Computed values

formula	symmetry	functional	incompressibility [GPa]	experiment
rock salt ZnTe	-	PET-OMat-S (machine-learned potential)	56	ZnTe (cubic ZnS type, F-43m): bulk modulus = 51 GPa (mean cation polyhedral modulus, equals crystal's by symmetry)
Ca2ZnGe3H2	Pm	PET-OMat-S (machine-learned potential)	46	-
rhombohedral AlGaS₃	R32	PBEsol	99	-
bct Sn	I4/mmm	PBEsol	56	bulk modulus = 56.65 GPa (body-centered tetragonal, high-pressure phase, extrapolated to zero pressure, diamond anvil XRD)
trigonal ordered Cd₀.₅Hg₀.₅S	P3m1	PBEsol	61	-
tetragonal CeLaCo₂Si₂	P4mm	PET-OMat-S (machine-learned potential)	77	-
monoclinic Te	C2/m	LDA	59	Te (hexagonal, P3121): bulk modulus = 23.02 GPa
hexagonal CeHgSn	P6₃mc	SevenNet-l3i5 (machine-learned potential)	52	-
YSc2InN4	P4/mmm	MACE-MPA-0 (machine-learned potential)	181	-
NaCl-type CuCl	-	CHGNet 0.3.0 (machine-learned potential)	58	CuCl (sphalerite, F-43m): bulk modulus = 39.3 GPa
tetragonal V₃Fe₃Ga₂C₂	P4̄m2	MACE-MPA-0 (machine-learned potential)	196	-
open-framework Si (Si24)	-	PET-OMat-S (machine-learned potential)	75	bulk modulus = 91 GPa (powder, synchrotron X-ray diffraction in a diamond anvil cell)
tetragonal ordered Hg₀.₈Zn₀.₂Te	I4̄m2	PET-OMAD-S (machine-learned potential)	42	-
cubic Mg₄TeO₇	F4̄3m	MACE-MPA-0 (machine-learned potential)	105	-
HfTaSi2	Pmmm	PET-OMat-S (machine-learned potential)	150	-
rock salt LiBr	Fm3̄m	RPBE	23	bulk modulus = 23.8 GPa (NaCl structure, 298 K, adiabatic)
trigonal Al₃P₂As	P3m1	PET-OMat-S (machine-learned potential)	77	-
trigonal ordered In₀.₂₅Ga₀.₇₅Te₀.₅Se₀.₅	P3m1	vdW-DF-cx	26	-
Cu6GaSi	Pmm2	PET-OMAD-S (machine-learned potential)	138	-
rhombohedral ScBiSe₂Te	R3m	LDA	45	-
trigonal In₃AlGa₂P₆	P31m	r2SCAN	76	-
trigonal ordered Zn₀.₅Cd₀.₅Se	P3m1	PBEsol	56	-
zinc blende SnC	F4̄3m	PBE	115	-
trigonal Ag₃Bi₂SbTe₆	P3̄m1	SevenNet-l3i5 (machine-learned potential)	47	-